DFT results

Ba<sub>2</sub>Pd<sub>6</sub>GaAs (No. 166) / PET-OMat-S (machine-learned potential) / C<sub>44</sub>: 16.09 GPa / Hill-averaged Poisson ratio: 0.379 / polycrystalline P-wave velocity: 3.663 km s⁻¹ / shear sound speed (polycrystalline): 1.615 km s⁻¹ / Debye characteristic temperature from elastic data: 192.1 K
SnS (P21/m), +3% biaxial strain in the (010) plane / r2SCAN / volume per atom: 26.3 Å^3/atom [experiment: unstrained SnS (Pnma): volume 24.31 Å³/atom (diffraction)]
B<sub>5</sub>PAs<sub>2</sub>Sb<sub>2</sub> (No. 119) / PBEsol / calculated band gap E<sub>g</sub>: 0.47 eV
In<sub>4</sub>BP<sub>3</sub>As<sub>2</sub> (No. 44) / PBEsol / 589 nm reflectivity: 41.69 % / optical constant n at 589 nm: 4.266 / extinction coefficient κ (λ = 589 nm): 1.238 / optical constant n at 193 nm: 1.097 / extinction coefficient κ (λ = 193 nm): 2.431